Q: What does r2SCAN give for SnCdSi₂O₆ (C2/c, no. 15)?
A: The atomic volume is 12.9 Å3/atom.

Task: estimate the PET-MAD-S 1.6 (machine-learned potential) result for the barium iodide BaI₂ (Fm3̄m, no. 225).
Answer: atomic volume 47.6 Å3/atom
Measurements on BaI2 (Pnma) find a volume of 42.18 Å³/atom (diffraction).

Task: estimate the PBE result for Sn2SSe (R-3m) (at 0.5 GPa).
Answer: atomic volume 26.6 Å3/atom

Task: estimate the r2SCAN result for ordered CoSi₀.₂₅Ge₀.₇₅ (Pm, no. 6).
Answer: atomic volume 12.4 Å3/atom

Q: What does PET-OMat-S (machine-learned potential) give for CuAl2B6 (C2/m) (-3.6% biaxial strain in the (001) plane)?
A: The atomic volume is 8.3 Å3/atom.

Q: What does rev-vdW-DF2 give for the titanium platinum sulfide TiPtS₄ (P2/m, no. 10)?
A: The atomic volume is 18.9 Å3/atom.

Q: What does PBE+U give for the cesium vanadium molybdenum oxide CsVMo₂O₈ (P3̄m1, no. 164) (at 2 GPa)?
A: The atomic volume is 18.0 Å3/atom.
As measured, CsVMo2O8 (P-3m1) at ambient pressure has a volume of 18.45 Å³/atom (diffraction).

Task: estimate the PBE result for RuAl (P-6m2).
Answer: atomic volume 14.2 Å3/atom
Experimentally, RuAl (Pm-3m) has a volume of 13.39 Å³/atom (diffraction).

Q: What does EAM (force field) give for Ta4MoWCo2 (P4/mmm) (+2.25% biaxial strain in the (110) plane)?
A: The atomic volume is 16.0 Å3/atom.

Task: estimate the PBE result for ordered GaP₀.₂As₀.₈ (I4̄, no. 82) (+0.75% biaxial strain in the (001) plane).
Answer: atomic volume 23.3 Å3/atom

Task: estimate the PBE result for rock-salt LaAs (Fm-3m) (+1% uniaxial strain along [111]).
Answer: atomic volume 29.8 Å3/atom
Experimentally, unstrained LaAs (Fm-3m) has a volume of 29.09 Å³/atom (diffraction).

Task: estimate the PET-OMat-S (machine-learned potential) result for the hafnium titanium vanadium oxide HfTiV₂O₈ (Cmm2, no. 35) (-2% biaxial strain in the (010) plane).
Answer: atomic volume 10.6 Å3/atom

Task: estimate the PBEsol result for the manganese nickel fluoride MnNiF₄ (Cmmm, no. 65) (-1% biaxial strain in the (001) plane).
Answer: atomic volume 11.6 Å3/atom

Task: estimate the r2SCAN result for SnNF (F4̄3m, no. 216).
Answer: atomic volume 11.9 Å3/atom

Task: estimate the PET-OMAD-S (machine-learned potential) result for BaSrTi2S6 (P-6m2).
Answer: atomic volume 21.4 Å3/atom

Q: What does PBEsol give for SrNb2C2 (P2/m)?
A: The atomic volume is 17.0 Å3/atom.